Calculated properties

* HBiSe2O6 in Cmc21, No. 36, germanium at the bismuth position, on 1 of 4 sublattice sites: r2SCAN+D3(BJ) maximum spin magnetic moment on a single atom 0.193 Bohr magnetons
* Ca5In in P4/mmm, No. 123, silver at the indium position, on 1 of 4 sublattice sites: PBEsol density of states within about 0.4 eV of the Fermi energy 1.017 states/eV per atom
* HfZr6N7 in C2/m, No. 12: TM density of states within about 0.4 eV of the Fermi energy 0.316 states/eV per atom
* RbAu3Se2 in P-3m1, No. 164: HSE06 formation enthalpy -0.52 eV atom⁻¹
* UBN in Cmcm, No. 63, (100) surface, slab thickness = 7.1 Å: HSE06 (remark: doubtful: it includes the strain energy of another functional's geometry) surface energy per unit area 2.55 J/m^2
* CdCoOS in P4/nmm, (100) surface, 11.2 Å film: PBEsol mean nearest-neighbour distance 2.186 Å, extent of the slab's atomic coordinates along the surface normal 9.536 Å, minimum distance between any two atoms 1.882 Å
* Nb2MoGa2 in P4/mbm, No. 127, (100) surface, slab thickness = 10.1 Å: SevenNet-0 (machine-learned potential) surface energy per unit area 2.26 J/m^2
* NpOSe in P4/nmm, No. 129, (100) surface, slab thickness = 9.5 Å: PBEsol (remark: doubtful) workfunction 4.56 eV
* WMoRu6 in P-3m1, No. 164: r2SCAN density of states within about 0.4 eV of the Fermi energy 0.976 states/eV per atom
* SnSiGe2 in P-4m2, No. 115, antimony at the tin position (site 1 of 2), with 25% antimony: HSE06 calculated ε(lowest unoccupied) − ε(highest occupied) 0.000 eV
* barium iridate (BaIrO3) in C2/c, No. 15, scandium at the barium position (10-fold site), on 1 of 6 sublattice sites: TM density of states within about 0.4 eV of the Fermi energy 0.573 states/eV per atom
* wolframite-type nickel molybdate in P2/c, No. 13, fluorine at the oxygen position (next to 1 Mo and 2 Ni), on 1 of 16 sublattice sites: r2SCAN (remark: not the ground state) lattice parameter a 4.576 Å, lattice constant b 5.640 Å, c-axis lattice parameter 4.923 Å, average distance from the dopant site to its 3 nearest neighbors 2.076 Å, relative change in volume per atom 0.966 %
* ScRhCuAl in F-43m, (110) surface, 10.9 Å film: r2SCAN surface energy per unit area 1.48 J/m^2
* SnSb2Te4 in R-3m, No. 166, gold at the tin position, on 1 of 4 sublattice sites: HSE06 calculated largest energy gap near the Fermi level 0.495 eV, calculated ε(lowest unoccupied) − ε(highest occupied) 0.000 eV
* IrRh5Co8 in C2, No. 5: PBEsol ρ_calc 11.72 g/cc, mean nearest-neighbour distance 2.475 Å, lattice parameter a 4.411 Å, lattice constant b 18.02 Å, c-axis lattice parameter 4.411 Å, angle between the a and c axes of the conventional cell 107.9 degrees
* ZrNbTa2Si2 in P4mm, No. 99: r2SCAN lattice parameter a 3.774 Å, c-axis lattice parameter 7.319 Å, ρ_calc 9.592 g/cc, mean nearest-neighbour distance 2.700 Å, average distance from Si to its 9 nearest neighbors 2.734 Å
* PtPd8Zn2 in C2/m, (100) surface, 20.1 Å film: r2SCAN density of states within about 0.2 eV of the Fermi energy 1.091 states/eV per atom
* LiCu2AgCl4 in I-4, No. 82: PET-OMAD-S (machine-learned potential) Hill shear modulus 3.28 GPa, E_Hill 9.59 GPa, maximum phonon frequency at Γ (simulation cell) 324.3 1/cm, ΔH_mix relative to LiAg3Cl4 (I-42m) and LiCu3Cl4 (I-42m) 2.769 meV/atom, polycrystalline Poisson's ratio ν (Hill average) 0.461, speed of sound (longitudinal, polycrystalline) 3.404 km s⁻¹
* orthorhombic copper germanate in Pmma, No. 51, platinum at the copper position, on 1 of 6 sublattice sites: TM (remark: not the ground state) total magnetization of the cell 5 Bohr magnetons, maximum spin magnetic moment on a single atom 0.674 Bohr magnetons
* HfSnS4 in C2/c: HLE17 electron effective mass m* 0.75 m_e
* aluminum arsenide (AlAs): TPSS volume per atom 23.2 Å³/atom; vs expt.: volume 22.67 Å³/atom (diffraction)
* lithium thioantimonate (Li3SbS4) in I-42m, No. 121, tungsten at the antimony position, on 1 of 8 sublattice sites: r2SCAN substitution energy E_sub -0.41 eV
* VPt2S4Te2 in C2/m, No. 12, nanosheet, number of layers: 2: LDA (remark: doubtful: the cells may differ in a second way, such as a distortion that only some of them made, so their differences needn't come from the stated change) workfunction 5.05 eV
* Ca5Pb3 in P63/mcm, No. 193, indium at the lead position, on 1 of 12 sublattice sites: r2SCAN density of states within about 0.4 eV of the Fermi energy 0.570 states/eV per atom
* PbB2Se4 in I422, No. 97, (100) surface, slab thickness = 14.8 Å: HSE06 mean nearest-neighbour distance 2.204 Å, extent of the slab's atomic coordinates along the surface normal 13.52 Å, minimum distance between any two atoms 2.047 Å
* K2NaRhF6 in Fm-3m, No. 225, (110) surface, slab thickness = 5.9 Å: HSE06 calculated minimum direct energy gap 4.434 eV
* InGa4AsSb4 in R3m, (11-20) surface, 6.5 Å film: r2SCAN surface energy per unit area 0.52 J/m^2
* Ag2CuSnSe4 in I-4, (100) surface, 14.7 Å film: HSE06 (remark: doubtful: it includes the strain energy of another functional's geometry) surface energy per unit area 0.40 J/m^2
* Ta2NbO6 in P42/mnm, No. 136: r2SCAN+D3(BJ) formation enthalpy -2.83 eV atom⁻¹
* MgScS2 in R-3m, (11-20) surface, 9.0 Å film: PET-OMat-S (machine-learned potential) surface energy per unit area 0.91 J/m^2
* InAt3 in C2/m, No. 12, nanosheet, thickness 1 layer: r2SCAN+SOC (remark: doubtful: it includes the strain energy of another functional's geometry) formation enthalpy -0.36 eV atom⁻¹
* Ge3Te4 in R-3m, No. 166: r2SCAN+rVV10 (remark: doubtful: the k-mesh, or the interpolation on it, may be too coarse) lattice parameter a 4.090 Å, c-axis lattice parameter 39.14 Å